DFT results

GdFe4Al8 [I4/mmm]; PBE+U; a-axis length: 8.725 angstrom; unit cell dimension c: 5.031 angstrom; vs experiment: a = 8.75, c = 5.01 Å (ThMn12 type, X-ray diffraction)
Ti2ZnGa [P4/mmm]; r2SCAN; a-axis length: 4.003 angstrom; unit cell dimension c: 3.827 angstrom; ρ: 6.251 g/cm³; nearest-neighbor distance averaged over all atoms: 2.769 angstrom; min. Zn–1NN distance: 2.769 angstrom; maximum first-shell Zn–neighbour separation r_max: 2.830 angstrom
Lu2Si2O7 [C2/m], at 4.5 GPa; HSE06; a-axis length: 6.723 angstrom; b lattice parameter: 8.757 angstrom; unit cell dimension c: 4.685 angstrom; ρ: 6.373 g/cm³; nearest-neighbor distance averaged over all atoms: 1.721 angstrom; min. Lu–1NN distance: 2.183 angstrom; vs experiment: Lu2Si2O7 (C2/m): a = 6.762, b = 8.835, c = 4.711 Å (293 K, X-ray diffraction, on the paper's own axes); Lu2Si2O7 (type C (monoclinic), C2/m) at ambient pressure: density 6.02 g/cm³ (powder, 293 K, pycnometer)
TaPdTe4 [Cm]; r2SCAN+rVV10; a-axis length: 14.11 angstrom; b lattice parameter: 3.818 angstrom; unit cell dimension c: 6.487 angstrom; ρ: 8.278 g/cm³; nearest-neighbor distance averaged over all atoms: 2.706 angstrom; β angle of the conventional unit cell: 113.7 °
Ru5RhPt2 [P3m1], under uniaxial strain of +0.75% in the [11-20] direction; r2SCAN; a-axis length: 2.724 angstrom; unit cell dimension c: 17.49 angstrom; ρ: 14.68 g/cm³; nearest-neighbor distance averaged over all atoms: 2.634 angstrom; min. Rh–1NN distance: 2.680 angstrom; maximum first-shell Rh–neighbour separation r_max: 2.744 angstrom
Mg3Pt3Zn2 [Immm]; r2SCAN; a-axis length: 3.633 angstrom; b lattice parameter: 4.059 angstrom; unit cell dimension c: 16.46 angstrom; ρ: 10.79 g/cm³; nearest-neighbor distance averaged over all atoms: 2.686 angstrom; min. Mg–1NN distance: 2.724 angstrom
Bi3SbS2Te4 [R3m]; r2SCAN+D3(BJ); a-axis length: 4.230 angstrom; unit cell dimension c: 60.25 angstrom; ρ: 7.059 g/cm³; nearest-neighbor distance averaged over all atoms: 2.970 angstrom
MgZn2O3 [I-4m2], +1% equibiaxial strain in (110); PBEsol; a-axis length: 3.234 angstrom; unit cell dimension c: 13.66 angstrom; ρ: 4.723 g/cm³; nearest-neighbor distance averaged over all atoms: 1.975 angstrom; min. Mg–1NN distance: 1.970 angstrom; maximum first-shell Mg–neighbour separation r_max: 1.970 angstrom